First-principles data

Cs2MnCl5Br [I4mm], spins parallel; DFT (PBEsol); lattice parameter a: 7.269 Å; c: 10.02 Å; theoretical density: 3.625 g/cm³; mean nearest-neighbour distance: 2.579 Å
B11 TiAu [P4/nmm], +1% biaxial strain in the (001) plane; DFT (PBEsol); electronic density of states near the Fermi level (within about 0.2 eV): 0.526 states/eV per atom; mean Fermi speed: 3.920 10⁵ m/s; E_strained − E_unstrained: 1.890 meV per atom; avg. in-plane stress (+ = tension): 1.921 GPa
ilmenite-type LiNbO3 [R-3], shear strain of +5.4% between the [1-100] and [0001] directions; HSE06 hybrid DFT; mean nearest-neighbour distance: 1.920 Å; shortest bond length from Nb to its first coordination sphere: 1.871 Å; distance from Nb to its farthest first-shell neighbor: 2.126 Å
Zr5NbC2As2 [Amm2], on the lattice of Ti5NbC2As2; DFT (PBEsol) (remark: doubtful); electronic density of states near the Fermi level (within about 0.2 eV): 0.338 states/eV per atom
Ni2AgPb [I4/mmm]; MVS; electronic density of states near the Fermi level (within about 0.4 eV): 0.574 states/eV per atom
MoNbW5 [Fmm2], +2.25% isotropic strain within the (001) plane; HSE06 hybrid DFT; volume: 16.4 Å³/atom
MoSiZr [Pnma], +1% isotropic strain within the (100) plane; r2SCAN meta-GGA; lattice parameter a: 6.930 Å; cell parameter along the b axis: 3.561 Å; c: 8.301 Å; theoretical density: 6.980 g/cm³; mean nearest-neighbour distance: 2.610 Å; shortest bond length from Zr to its first coordination sphere: 2.751 Å
Ga12Mo [Im-3]; DFT (PBEsol); ΔE_f: -0.10 eV per atom
N3Ti2Y [I4/mmm], +1% isotropic strain within the (001) plane; r2SCAN meta-GGA (remark: doubtful: the average over energy may be far from the value at the Fermi level itself, and can even change the other way); electronic density of states near the Fermi level (within about 0.2 eV): 0.410 states/eV per atom
NbVBr6 [Fm-3m], at 3 GPa; r2SCAN meta-GGA; lattice parameter a: 10.11 Å; theoretical density: 4.002 g/cm³; mean nearest-neighbour distance: 2.522 Å; shortest bond length from V to its first coordination sphere: 2.537 Å; distance from V to its farthest first-shell neighbor: 2.537 Å; relative change in volume ΔV/V_0: -6.986 %
CoCuRuTi3 [P4mm]; r2SCAN meta-GGA; electronic density of states near the Fermi level (within about 0.4 eV): 0.855 states/eV per atom
BiNi2O8Sb [Immm], same cell size and shape as Fe2BiSbO8; PBEsol+U; electronic density of states near the Fermi level (within about 0.4 eV): 0.119 states/eV per atom; max. atomic spin moment m_s: 2.122 μ_B
SSeSnZn [R3m]; PET-MAD-S 1.6 (machine-learned potential); volume: 27.6 Å³/atom
La3POS2 [C2/m]; r2SCAN meta-GGA; P-site bond length averaged over the 4 nearest neighbours: 2.817 Å
CGa2Y4 [I4/mmm]; SevenNet-l3i5 (machine-learned potential) (remark: doubtful: it relaxed to a cell whose proportions differ from the given one's by over 8%); lowest optical phonon frequency at Γ (imaginary shown as negative): -74.98 cm⁻¹
Cd2Zn4S3Se3 [P3m1]; HSE06 hybrid DFT; ΔE_f: -0.81 eV per atom
Ge7SiSn2 [Cm]; PET-OMAD-S (machine-learned potential); Θ_D (elastic): 280.7 K
AuLa2LiO2S2 [P-4m2]; r2SCAN meta-GGA; average electron effective mass: 0.38 m₀
Al5Bi2PSb2 [I-4m2]; r2SCAN meta-GGA; ΔE_f: -0.19 eV per atom
VCo2Si [Fm-3m]; r2SCAN meta-GGA; bulk elastic modulus: 241 GPa
Pb4S2SeTe [R3m], ordered R3m structure with 10% unlike-atom pairs; HSE06 hybrid DFT; calculated band gap: 0.70 eV
BiLi5O5 [C2/m]; MACE-MPA-0 (machine-learned potential); volume: 11.1 Å³/atom; vs experiment: BiLi5O5 (Cm): volume 10.52 Å³/atom (diffraction)
HgMg2S5Zn2 [I-4m2]; PET-OMat-S+D3(BJ) (machine-learned potential); Hill-averaged shear modulus G_H: 22.32 GPa; polycrystalline Young's modulus (Hill): 60.09 GPa; elastic stiffness c11: 102.2 GPa; elastic stiffness c12: 35.84 GPa; elastic stiffness c13: 56.56 GPa; elastic stiffness c33: 83.13 GPa
AlO6RuSr2 [Fm-3m], -1% isotropic strain within the (001) plane; HSE06 hybrid DFT (remark: not the ground state); theoretical density: 5.910 g/cm³; mean nearest-neighbour distance: 2.058 Å; shortest bond length from Al to its first coordination sphere: 1.882 Å; distance from Al to its farthest first-shell neighbor: 1.933 Å; (001) out-of-plane strain: 0.819 %